Computed values

DFT-r2SCAN run on ordered CdS0.25Te0.75 (space group R3m), on the lattice of Hg4STe3 finished: calculated min. direct gap = 0.649 eV
r2SCAN+rVV10 run on CdGeO2 (space group Cm) (remark: doubtful: the cells may differ in a second way, such as a distortion that only some of them made, so their differences needn't come from the stated change) finished: calculated min. direct gap = 2.203 eV
DD-r2SCANH run on Pb4TaNbO9 (space group P3c1) finished: calculated min. direct gap = 3.758 eV
DFT-r2SCAN run on PbGe4SiN8 (space group I-4) finished: calculated min. direct gap = 1.647 eV
PBE0@PBE run on Zn2SSe (space group R3m) finished: calculated min. direct gap = 3.314 eV
PBEsol+D3(BJ) run on Xe (space group P63/mmc) finished: calculated min. direct gap = 6.062 eV; vs expt.: Xe (Fm-3m): band gap 9.29 eV
GLLB-SC run on Zn2PN3 (space group Cmc21), +2.4% uniaxial strain along [100] finished: calculated min. direct gap = 4.822 eV
DFT-HSE06 run on Cs2InBr5 (space group P4/mmm), on the lattice of Cs2InCl5 finished: calculated min. direct gap = 2.900 eV
GW (G0W0 from PBE) run on AsCl3 (space group R-3), at 2 GPa finished: calculated min. direct gap = 5.693 eV
DFT-r2SCAN run on 1T-TiS2, +2% uniaxial strain along [0001] (remark: doubtful: the gap is so narrow that the bands may be crossed or inverted) finished: calculated min. direct gap = 0.631 eV
TASK run on body-centered cubic Ag3PO4, -0.8% uniaxial strain along [001] finished: calculated min. direct gap = 1.449 eV
DFT-PBEsol run on BaSr2Ti3O9 (space group P4/mmm), +0.5% biaxial strain in the (100) plane finished: calculated min. direct gap = 2.067 eV
DFT-HSE06 run on SrInAlS4 (space group P4/nbm), on the lattice of SrGaAlS4 finished: calculated min. direct gap = 4.083 eV, orientationally averaged effective hole mass (harmonic average) = 1.356 m0
DFT (LDA) run on BaSrNH (space group P63mc) finished: calculated min. direct gap = 1.766 eV
HISS run on Mg2Cd5S5Se2 (space group R3m) finished: calculated min. direct gap = 1.784 eV
HISS run on CH4N2S (space group P21/c), at 4 GPa finished: calculated min. direct gap = 5.821 eV, orientationally averaged effective hole mass (harmonic average) = 1.728 m0
PBEsol+D3(BJ) run on C4H8I4Sn (space group P-421c), +1.5% biaxial strain in the (110) plane finished: calculated min. direct gap = 3.063 eV
DFT-HSE06 run on alpha-Zn2V2O7, at 1.5 GPa finished: calculated min. direct gap = 4.048 eV
DFT-r2SCAN run on ScNbO4 (space group P-4m2) finished: calculated min. direct gap = 2.572 eV; vs expt.: ScNbO4 (monoclinic wolframite-type, P2/c): band gap 4.8 eV (powder, UV-vis diffuse reflectance)
HSEsol run on HfGeO4 (space group P21/c) finished: calculated min. direct gap = 4.350 eV
DFT-HSE06 run on SbSeO (space group I4/mmm), on the lattice of BiSeO finished: calculated min. direct gap = 0.657 eV
DFT-HSE06 run on Pd2TeSeO6 (space group Cm), +1% uniaxial strain along [010] finished: calculated min. direct gap = 2.713 eV, orientationally averaged effective hole mass (harmonic average) = 2.207 m0
r2SCAN0 run on Li2CdSiSe3Te (space group Cm), at 0.5 GPa finished: calculated min. direct gap = 3.462 eV
WC run on Ag2AlBSe4 (space group I-4) finished: calculated min. direct gap = 1.230 eV
evGW0@r2SCAN run on Cs2AuAs (space group Cmcm), on the lattice of Cs2AuSb finished: calculated min. direct gap = 1.417 eV
DFT-r2SCAN run on AlTaN2O (space group P4mm), at 10 GPa finished: calculated min. direct gap = 1.376 eV
HSE06+D3 run on BiAsS3 (space group R3m), on the lattice of BiAsSe3 finished: calculated min. direct gap = 1.331 eV
DFT-r2SCAN run on K2InBiI6 (space group R3) finished: calculated min. direct gap = 1.431 eV
DFT-HSE06 run on KZnCoH6 (space group P312), on the lattice of RbZnCoH6 finished: calculated min. direct gap = 3.780 eV
DFT-HSE06 run on ordered CdSi0.25Ge0.75N2 (space group P-4) finished: calculated min. direct gap = 2.514 eV
WC run on Ga2Al2NP3 (space group Cm) finished: calculated min. direct gap = 0.410 eV
DFT-HSE06 run on CuAg3Mo2Te8 (space group F222), +2% biaxial strain in the (010) plane finished: calculated min. direct gap = 0.765 eV